Calculated properties

Task: estimate the r²SCAN+U+rVV10 result for Hg3VO2F6 (R-3m, no. 166) (remark: the magnetic order is undecided).
Answer: net magnetization 0.08 μB/atom

Task: estimate the DFT-r2SCAN result for Li3RhIn2 (Cmmm, no. 65).
Answer: net magnetization 0.00 μB/atom

Task: estimate the DFT-PBE result for YAlF6 (Fm-3m, no. 225).
Answer: net magnetization 0.00 μB/atom

Task: estimate the DFT-r2SCAN result for MgMn2CrN4 (Pmn21, no. 31).
Answer: net magnetization 0.00 μB/atom

Q: What does r²SCAN+U give for K2MnPdF6 (P21/c, no. 14)?
A: The net magnetization is 0.30 μB/atom.

Task: estimate the DFT-r2SCAN result for LiRu3Si2 (I4/mmm, no. 139).
Answer: net magnetization 0.00 μB/atom

Q: What does DFT-r2SCAN give for Mo2CoB2 (P4/mbm, no. 127)?
A: The net magnetization is 0.25 μB/atom.

Task: estimate the DFT-PBE result for Co2(AsO4)Cl (P21/m, no. 11).
Answer: net magnetization 0.00 μB/atom

Task: estimate the DFT-PBE result for La2ZrTe6 (P-62m).
Answer: net magnetization 0.00 μB/atom

Q: What does r²SCAN+rVV10 give for Mo2ReO8 (C2/m)?
A: The net magnetization is 0.00 μB/atom.

Task: estimate the r²SCAN+U result for RbCr3O8 (P-3, no. 147) (remark: the magnetic order is undecided).
Answer: net magnetization 0.25 μB/atom

Q: What does r²SCAN+U give for Sr2CrOsO6 (R32, no. 155)?
A: The net magnetization is 0.00 μB/atom.
Measurements on Sr2CrOsO6 (R-3) find a saturation moment per atom of 0.022 μB (polycrystal, 4.5 K, vibrating-sample magnetometry up to 35 T).